First-principles data

1. Fe2GeO4 (space group Fd-3m): vdW-DF3-opt2 spin moment of Fe 3.39 μB [observed: ordered moment 3 μB (for Fe, give or take 0.1, in a non-coplanar order with six propagation vectors, by neutron diffraction, on a single crystal)]
2. Ca₂CuO₃ (dicalcium cuprate) (space group Immm): vdW-DF-cx (remark: in its own antiferromagnetic order) magnetic moment 0.00 μB/atom
3. cubic perovskite lithium barium fluoride: PBE static dielectric constant 19.3 [observed: static permittivity 11.71 (cubic)]
4. Cs₂TlAgBr₆ (space group Fm3̄m): B3LYP volume 37.8 Å³/atom
5. YAu₂ (space group I4/mmm): revPBE+D3 lattice constant a 3.666 Å, lattice constant c 8.970 Å [observed: a = 3.691, c = 8.959 Å (MoSi2 type)]
6. α-sodium antimony disulfide: vdW-DF2 volume 26.2 Å³/atom [observed: NaSbS2 (P-1): volume 23.95 Å³/atom (diffraction)]
7. orthorhombic indium vanadate: PBE0 elastic constant C33 152 GPa, elastic constant C44 50.1 GPa, elastic constant C66 38.4 GPa
8. Ni₃B (trinickel boride) (space group Pnma): PBE formation energy -0.26 eV/atom [observed: formation enthalpy -88.9 kJ/mol, or -0.23 eV/atom (orthorhombic, 298 K)]